Simulation summary

* CCl$_{2}$Co$_{2}$ (#164): LDA (remark: doubtful: it includes the strain energy of another functional's geometry) formation energy -0.16 eV per atom
* Pb2SnHfO6 (R3m): SevenNet-0 (machine-learned potential) formation energy -2.03 eV per atom
* Co$_{3}$Cu$_{9}$Dy$_{2}$Si$_{7}$ (#174): PBE formation energy -0.34 eV per atom
* GeO$_{2}$ (#141): LDA formation energy -1.95 eV per atom; vs observed: GeO2 (phase not stated): formation enthalpy -2.004 eV/atom (298 K)
* NbAlN2 (P3m1): PET-OMat-S (machine-learned potential) formation energy -0.91 eV per atom
* MoS$_{8}$W$_{3}$ (#187): PBE+D3(BJ) formation energy -0.98 eV per atom
* Mo$_{2}$S$_{7}$SeW$_{2}$ (#6): rev-vdW-DF2 (remark: doubtful: it includes the strain energy of another functional's geometry) formation energy -0.97 eV per atom
* PtSTe (#8): PBEsol formation energy -0.27 eV per atom
* AlGa$_{2}$O$_{6}$Y (#8): SevenNet-0 (machine-learned potential) formation energy -2.52 eV per atom
* TiSiO4 (Pmn21): r2SCAN (remark: doubtful: it includes the strain energy of another functional's geometry) formation energy -3.08 eV per atom
* KNbO3 (Pm-3m): MS2 formation energy -2.55 eV per atom; vs observed: KNbO3 (orthorhombic perovskite, Amm2): formation enthalpy -1336 kJ/mol (powder, 298 K, oxide melt solution calorimetry with thermochemical cycle)
* Lu3ZrS4 (Pm-3m): PBEsol formation energy -1.85 eV per atom
* huntite-type B$_{4}$Ga$_{3}$O$_{12}$Y: PBEsol formation energy -2.46 eV per atom
* GaInTe$_{3}$ (#194): r2SCAN formation energy -0.18 eV per atom
* MoN$_{2}$Zr (#187): PBEsol formation energy -1.09 eV per atom
* Sn3Al (P4/mmm): PBE (remark: doubtful: the cell's symmetry or starting geometry may have kept it from a lower structure) formation energy 0.13 eV per atom